According to PBEsol, trigonal Sc2O3 (scandium(III) oxide) (P-3m1) has a calculated electronic band gap of 3.41 eV. Experiment gives Sc2O3 (cubic, Ia-3) a band gap of 6.0 eV.
At the PBEsol level, hexagonal HfN2Ta (P-6m2) shows a calculated electronic band gap of 0.00 eV.
According to HSE06@PBE, wurtzite cadmium(II) selenide has a calculated electronic band gap of 1.45 eV. In the lab, CdSe (P63mc) shows a band gap of 1.8 eV (295 K).
At the HSE06@PBE level, tetragonal LiAlTe2 (lithium aluminum ditelluride) (I-42d) shows a calculated electronic band gap of 2.98 eV.
According to r2SCAN, cubic AlCu2Mo (F-43m) has a calculated electronic band gap of 0.00 eV.
At the PBE level, CaF2 (Fm-3m) (-1% biaxial strain in the (001) plane) shows a calculated electronic band gap of 7.25 eV. Experimentally, unstrained CaF2 (fluorite, Fm-3m) has a band gap of 12.0 eV.
According to PBE+D3(BJ), B2 AuLu (Pm-3m) (+3% (001) biaxial strain, out-of-plane dimension fixed) has a calculated electronic band gap of 0.00 eV. When unstrained AuLu (CsCl type, Pm-3m) is measured, the band gap is 0 eV (a metal, no gap).
According to HSE06@PBE, hexagonal LiO (P63/mmc) (+3% biaxial strain in the (11-20) plane, other dimensions held) has a calculated electronic band gap of 4.24 eV. When unstrained LiO (P63/mmc) is measured, the optical gap is 3.0 eV (powder, 295 K, UV/Vis diffuse reflectance).
According to PBEsol, wurtzite aluminium nitride (P63mc) (ε_[11-20] = +0.75%, uniaxial) has a calculated electronic band gap of 4.02 eV. In experiments on unstrained AlN (adamantine, P63mc), the band gap is 6.2 eV (300 K).
At the PBE0@PBE level, rhombohedral CaCN2 (calcium carbodiimide) (R-3m) ((0001) in-plane biaxial strain of +1.5%) shows a calculated electronic band gap of 5.48 eV.
At the WC level, trigonal CNRuTi (P3m1) shows a calculated electronic band gap of 0.00 eV.
According to rSCAN, zinc-blende BP (F-43m) has a calculated electronic band gap of 1.45 eV. In experiments on it, the band gap is 2.0 eV (298 K).